Simulation summary

LaIn6 in P4/nbm, +1.5% uniaxial strain along [100]
functional: GGA-PBEsol
calculated bandgap: 0.0 eV

Al2InSb2As in P3m1
functional: GGA-PBEsol
volume per atom: 29 A^3/atom

Ti4Hf3N7 in C2/m
functional: GGA-PBEsol
volume per atom: 10 A^3/atom

β-V2N in P-31m
functional: GGA-PBE
volume per atom: 11 A^3/atom

NbScCa2O6 in P4/mmm
functional: r²SCAN
volume per atom: 13 A^3/atom

ordered Hf0.5Zr0.5N in P-3m1, P-3m1 configuration, 38% heteroatomic pairs
functional: PET-OMat-S (machine-learned potential)
Hill-averaged shear modulus GH: 141.0 GPa
E_VRH: 353.0 GPa
Γ-point frequency of the computational cell's topmost phonon branch: 625.3 cm^-1
energy relative to the ordered P3m1 structure: 0.073 meV/atom
ν (Hill average): 0.251
polycrystalline longitudinal sound velocity: 6.403 km s⁻¹

Sn3La5 in P63/mcm
functional: GGA-PBE
E_form: -0.7 eV atom⁻¹

Pb2Zr2SSe5 in Amm2
functional: SevenNet-l3i5 (machine-learned potential)
volume per atom: 30 A^3/atom

Sn4Cu3Pt in P2/m
functional: GGA-PBE
E_form: -0.2 eV atom⁻¹

Hf3Si3N8 in Pm
functional: HSE
calculated direct band gap: 3.288 eV

ordered Ge0.25Si0.75O2 in Immm, +1.5% isotropic strain within the (010) plane
functional: optB88-vdW
harmonic average of the effective mass of holes over crystal directions: 1.342 mₑ

Sn2CuAg5 in Pmm2, -3% isotropic strain within the (100) plane
functional: PET-OMAD-S (machine-learned potential)
volume per atom: 17 A^3/atom

Ti2CaBaO6 in Amm2
functional: GGA-PBE
calculated direct band gap: 2.615 eV

Ni2Cu3 in C2/m, +1.5% biaxial strain in the (100) plane
functional: GGA-PBEsol
remark: doubtful
electronic density of states near the Fermi level (within about 0.2 eV): 0.733 states/eV per atom

Sn2ZnCdO6 in R3, -0.75% isotropic strain within the (10-10) plane
functional: GGA-PBEsol
strain energy per atom: 1.113 meV/atom
average in-plane stress (σxx + σyy)/2 (tensile > 0): -1.649 GPa

ordered AlP0.5As0.5 in R3m
functional: PET-OMat-S (machine-learned potential)
remark: without LO-TO splitting
top zone-centre optical mode: 408 cm^-1

Co4Mn3WP4 in Pm, +2.25% biaxial (100) strain at constant perpendicular cell length
functional: GGA-PBE
electronic density of states near the Fermi level (within about 0.4 eV): 0.588 states/eV per atom
spin polarisation in the vicinity of the Fermi level: -12.29 %
largest atomic spin magnetic moment: 3.052 Bohr magnetons
average in-plane stress (σxx + σyy)/2 (tensile > 0): 9.763 GPa

Al2MnTe4 in Fmm2
functional: MACE-MPA-0 (machine-learned potential)
volume per atom: 32 A^3/atom

CoCd3Se2S2 in Amm2, magnetic moments reversed on every other (100) plane
functional: GGA-PBE
largest atomic spin magnetic moment: 2.198 Bohr magnetons
E − E(FM start): -86.92 meV per Co atom

ordered KCl0.75Br0.25 in Pmmm, -2.4% isotropic strain within the (010) plane
functional: LAK
me*: 0.39 mₑ

V3Se4 in C2/m, +1% isotropic strain within the (001) plane
functional: PET-OMat-S (machine-learned potential)
strain energy per atom: 1.280 meV/atom
average in-plane stress (σxx + σyy)/2 (tensile > 0): 1.137 GPa

GaIn2AsSb2 in Imm2
functional: GGA-PBEsol
E_form: -0.1 eV atom⁻¹

Ni2CoSi6 in Immm, +1.5% isotropic strain within the (001) plane
functional: GGA-PBEsol
density of states at the Fermi level: 0.154 states/eV per atom
strain energy per atom: 5.458 meV/atom
average in-plane stress (σxx + σyy)/2 (tensile > 0): 4.515 GPa

YAlO3 in R-3c
functional: GGA-PBEsol
calculated direct band gap: 5.025 eV

HgNa2O2 in I4/mmm
functional: GGA-PBE
static k value: 7

ZnHfF6 in Fm-3m, -3.6% biaxial strain in the (110) plane, other dimensions held
functional: GGA-PBEsol
calculated direct band gap: 6.696 eV

SnGeSi in P3m1, -2% [11-20] uniaxial strain
functional: GGA-PBEsol
electronic density of states near the Fermi level (within about 0.2 eV): 0.051 states/eV per atom
strain energy per atom: 3.143 meV/atom
applied uniaxial stress (σ > 0 for tension): -1.967 GPa

orthorhombic Ca2Si in Pnma
functional: HSE06@PBE
calculated bandgap: 0.7 eV
measured: band gap = 0.9 eV (298 K, from conductivity slope or optical absorption edge, not stated which)

NiMoV2Si2 in R3m
functional: PET-OMat-S (machine-learned potential)
E_form: -0.1 eV atom⁻¹

PbGeO3 in R32
functional: GGA-PBE
length of lattice vector a: 5.755 angstrom
c lattice constant: 14.08 angstrom
calculated density: 8.091 g/cm^3
average nearest-neighbor distance ⟨dNN⟩: 2.060 angstrom
measured: PbGeO3 (phase not stated): density = 6.54 g/cm³ (single crystal)

thiospinel Cr2ZnS4, in the ZnAl2S4 lattice
functional: HSE
magnetic moment per atom: 0.9 Bohr magnetons per atom
measured: unstrained Cr2ZnS4 (Fd-3m): saturation moment per atom = 0.8571 μB (single crystal, in a saturating field, 1.5 K, pulsed-field magnetisation)

Be2MgN2 in P-3m1
functional: r²SCAN
static k value: 12